formula  space group  method  remark  result  observed
Co₄Ga₃Mg  R-3m, #166  r²SCAN  -  DOS within ~0.2 eV of EF 0.292 states/eV per atom  -
Ga₄ScY₃  Im-3m, #229  PET-OMAD-S (machine-learned potential)  without LO-TO splitting  highest optical phonon frequency at Γ 227 cm-1  -
NiPtAl2  P4/mmm  PBEsol+DMFT  -  largest paramagnetic-state d-shell local moment at long times 0.069 Bohr magnetons; largest instantaneous d-shell magnetic moment 0.947 Bohr magnetons; quasiparticle mass renormalisation 1.129  -
antiperovskite InNSc₃  Pm-3m, #221  LDA  -  volume 16.7 Å^3/atom  volume 17.60 Å³/atom (diffraction)